Simulation summary

r2SCAN+rVV10 run on Ta4BTe8 (space group Pbam, No. 55) finished: lowest plasma frequency of any direction = 0.78 eV, highest plasma frequency of any direction = 2.97 eV, plasma frequency along a = 0.78 eV, plasma frequency along b = 0.96 eV, plasma frequency along c = 2.97 eV, root-mean-square Fermi velocity = 3.65 10⁵ m/s
r2SCAN+rVV10 run on potassium monophosphide (space group P212121, No. 19) finished: magnetic moment = 0.00 μB per atom
DFT (r2SCAN) run on (0001)-oriented In2MgNd3 surface (space group P-3m1, No. 164) finished: surface energy = 1.02 J/m²
r2SCAN+rVV10 run on Sc7Ga2Te2 (space group Imm2) finished: shear modulus = 43 GPa, Young's modulus = 107 GPa
hybrid DFT (HSE06) run on Cd3HgSe4 (space group P-43m, No. 215) finished: energy of the cheapest swap of two unlike atoms = -0.01 eV
the study of a defect (r2SCAN, against HSE06's band edges) run on InLa3O6 (space group Cmc21, No. 36), Cu interstitial defect finished: defect's formation energy in mid-gap, under the growth that favours it = 1.35 eV, interstitial's formation energy in mid-gap, from its element = 1.35 eV
r2SCAN+U run on Cu3BaO4 (space group Cmmm, No. 65) finished: shear modulus = 41 GPa, Young's modulus = 107 GPa
DFT (r2SCAN) run on (001)-oriented InTa3 surface (space group P4/mmm, No. 123) (remark: on the Ta side of (001), next to Ta) finished: barrier to splitting adsorbed H2O in r2SCAN = 0.28 eV, energy of H2O's fragments side by side in r2SCAN = -2.34 eV, transition-state energy for splitting H2O in r2SCAN = -0.512 eV
DFT (r2SCAN) run on TcPdAl2 (space group P4/mmm), (111) surface finished: surface energy = 2.01 J/m²
DD-r2SCANH with spin-orbit coupling run on InGeSe3 (space group P-31m, No. 162) finished: calculated band gap = 1.61 eV
DFT (r2SCAN) run on Pd2Se (space group Pnma) finished: magnetic moment = 0.00 μB per atom
r2SCANh run on Y4C7 (space group P21/c, No. 14) finished: formation energy = -0.45 eV per atom
DFT (r2SCAN) run on (102)-oriented CoMnGe4 surface (space group I4/m, No. 87) finished: work function = 4.38 eV
DFT (r2SCAN) run on InAg6Mg2 (space group P42/mnm, No. 136) finished: mean energy of a set of vacancies = 0.66 eV
DFT (r2SCAN) run on WZr16Pb15O48 (space group P1, No. 1) finished: largest atomic moment = 1.57 μB, magnetisation = 0.00 T, lead of parallel spins over the best other order = -1 meV per magnetic atom
DFT (r2SCAN) run on SnHg6K2 (space group P-3m1, No. 164) finished: shear modulus = 7 GPa, Young's modulus = 19 GPa
DFT (r2SCAN) run on SmCsO2 (space group P63/mmc, No. 194) finished: volume = 19.5 Å³ per atom; vs observed: volume 19.49 Å³/atom (diffraction)
DD-r2SCANH with spin-orbit coupling run on Bi2Ca3Ge3O12 (space group Ia-3d, No. 230) finished: calculated band gap = 4.59 eV
r2SCAN+rVV10 run on RaInAlSe4 (space group P4/nbm) finished: hole mass in the lightest direction = 0.99 mₑ, hole mass in the heaviest direction = 1.27 mₑ, distance from the holes' edge to the other spin's = 0.00 eV, holes' distance to the next band at their edge = 0.00 eV
r2SCAN+rVV10 run on SnInSe3 (space group P-31m, No. 162) finished: density = 5.62 g/cm³, energy above competing phases = 84 meV/atom, cohesive energy = 3.32 eV/atom
RPBE run on Ca2Pt7GaP3 (space group I-4m2), (116) surface finished: adsorption energy of whole O2 in RPBE = -1.05 eV
DFT (r2SCAN) run on CsCl-type PdSc finished: bulk modulus = 122 GPa
DFT (r2SCAN) run on Th5C4F (space group C2/m), (101) surface finished: surface energy = 1.16 J/m²
r2SCAN+rVV10 run on Sn8TiCd8Cu15Te16S16 (space group P1, No. 1) finished: density = 5.57 g/cm³, energy above competing phases = 97 meV/atom, cohesive energy = 3.39 eV/atom